r²SCAN+U gives W16PbBa7O48 (C2/m, monoclinic) (remark: the magnetic order is undecided) a net magnetic moment μ of 0.22 μB/atom. an optimally tuned hybrid (PBE-based) predicts that Cu2Ba2S3 (C2/m, monoclinic) has a tuned short-range exact-exchange mixing parameter of 32.2 % and a mean-square spread of the Wannier orbital chosen for optimal tuning of 2.62 Å². r2SCAN meta-GGA predicts that GaGd3O (Pnma, orthorhombic) has a crystal density of 8.46 g/cm^3, a formation energy with respect to competing phases of -4 meV/atom, an E_coh per atom of 5.09 eV/atom and a Fermi-level density of states of 0.29 per eV per atom. r2SCAN meta-GGA gives defect chalcopyrite Al2CdSe4 a modulus of rigidity of 21 GPa and a tensile modulus of 53 GPa. r2SCAN meta-GGA predicts that CuYTe2 (P3m1, trigonal) has a volume per atom of 28.2 Å3/atom. r2SCAN meta-GGA gives tetragonal PdS a bulk modulus B_0 of 124 GPa. HSE06 hybrid DFT predicts that V2SiO5 (P-1) has a theoretical energy gap of 2.96 eV. r2SCAN meta-GGA predicts that RuHg3Mg8S12 (P1, triclinic) has a largest atom-resolved magnetic moment of 1.22 μB and a μ_0M of 0.04 T. r2SCAN meta-GGA gives AlGa2Fe6 (C2/m, monoclinic) a net magnetic moment μ of 1.68 μB/atom. r2SCAN meta-GGA predicts that Al3Y4Si (Imm2, orthorhombic) has a heat of formation of -0.60 eV/atom. r2SCAN meta-GGA predicts that SrCs2Te2 (P21/c, monoclinic) (spin-unpolarized) has a crystal density of 3.79 g/cm^3 and an E_coh per atom of 3.04 eV/atom. HSE06 hybrid DFT predicts that Nb3Mg5La7BaO24 (P1, triclinic) has a crystal density of 6.20 g/cm^3 and a formation energy with respect to competing phases of 27 meV/atom. TASK predicts that InAc3Se6 (Cmc21, orthorhombic) has a theoretical difference between the minimum direct gap and the fundamental gap with the TASK functional of 0.23 eV. r2SCAN meta-GGA gives Pt7Ag (Fm-3m) a volume per atom of 15.4 Å3/atom. a search for surface states (r²SCAN+rVV10) gives InZnAsSe (R3m, rhombohedral) a theoretical extension of empty surface states into the gap from the conduction band edge of 0.00 eV, a theoretical in-gap extent of occupied surface states above the bulk VBM of 0.00 eV and a theoretical total extent of surface states into the band gap of 0.00 eV. r2SCAN meta-GGA predicts that Bi3Sr5 (P63/mcm, hexagonal) has a modulus of rigidity of 20 GPa and a tensile modulus of 49 GPa. r2SCAN meta-GGA gives the (100) surface of TiNb5C4 (C2/m) (remark: on (100), nearest to Nb) a dissociative adsorption barrier of gas-phase H2 (r2SCAN) of 0.124 eV. r2SCAN meta-GGA predicts that Al16Ga7In8MnO48 (C2, monoclinic) has a heat of formation of -2.53 eV/atom. r2SCAN meta-GGA gives InCdAgPo3 (Cm, monoclinic) a crystal density of 7.05 g/cm^3, a formation energy with respect to competing phases of 24 meV/atom, an E_coh per atom of 2.39 eV/atom and a Fermi-level density of states of 0.01 per eV per atom. r2SCAN meta-GGA gives Fe4MnSi3 (Amm2, orthorhombic) a γ (most stable face and termination) of 1.51 J m⁻² and a work function Φ for the most stable facet and termination of 4.41 eV. r2SCAN meta-GGA gives the (01-111) facet of Bi8S3 (R-3m, rhombohedral) an E_ad (intact H2, r2SCAN) of -0.06 eV. HSE06 hybrid DFT gives Ag5YSr2S6 (C2/m, monoclinic) a Heyd–Scuseria–Ernzerhof (HSE06) bulk modulus B of 58 GPa, a G_HSE06 of 23 GPa and an elastic modulus E at the HSE06 level of 61 GPa. In experiments on RuSc3C4 (Immm), the volume is 11.51 Å³/atom (293 K, diffraction). r2SCAN meta-GGA predicts that RuSc3C4 (Immm, orthorhombic) has a volume per atom of 11.5 Å3/atom. r2SCAN meta-GGA predicts that ZnAgZr (P63/mmc, hexagonal) has a modulus of rigidity of 43 GPa and a tensile modulus of 113 GPa.